Al2 Ga1 In1 Sb4 in P-4m2
functional: LAK
cell volume per atom: 32 Å³/atom

K2TiF6 in Fm-3m
functional: LDA
cell volume per atom: 14 Å³/atom
lab value: K2TiF6 (P-3m1): volume 14.63 Å³/atom (diffraction)

Ag1 Au1 Ba1 Sr1 in F-43m
functional: GGA-PBEsol
cell volume per atom: 29 Å³/atom

Nb2 Pd1 in I4/mcm
functional: GGA-PBEsol
cell volume per atom: 17 Å³/atom

cinnabar-type HgSe, +1.5% equibiaxial strain in (11-20)
functional: rVV10
cell volume per atom: 28 Å³/atom
lab value: unstrained HgSe (F-43m): volume 27.98 Å³/atom (diffraction)

Cd2 Mg1 Se5 Sn2 in R3m
functional: rMS-RPBEl
cell volume per atom: 25 Å³/atom

C1 Hf1 In1 Ta1 in P-6m2
functional: GGA-PBEsol
cell volume per atom: 16 Å³/atom

Nb4 Pt1 in Fmmm
functional: HSE
cell volume per atom: 17 Å³/atom

Cu1 Ru4 Ta3 in Pmmm
functional: r²SCAN+SOC
cell volume per atom: 15 Å³/atom

As1 Ti1 V1 in P4/nmm
functional: HSE
cell volume per atom: 16 Å³/atom

Ca2Mg2SiGe in Pmc21
functional: HSE
cell volume per atom: 23 Å³/atom

Au2 Pt3 Rh3 Zn4 in I4/mmm
functional: SevenNet-0 (machine-learned potential)
cell volume per atom: 15 Å³/atom

CuNbF6 in Fm-3m
functional: vdW-DF-cx
cell volume per atom: 17 Å³/atom

InSeI in C2/m
functional: r²SCAN+D3(BJ)
cell volume per atom: 35 Å³/atom
lab value: InSeI (I41/a): volume 36.45 Å³/atom (diffraction)

C2 Ga1 Se1 Ti4 in P-6m2
functional: SevenNet-l3i5 (machine-learned potential)
cell volume per atom: 14 Å³/atom

Cl2 Hf1 S2 in P-1
functional: PET-MAD-S 1.6+D3(BJ) (machine-learned potential)
cell volume per atom: 23 Å³/atom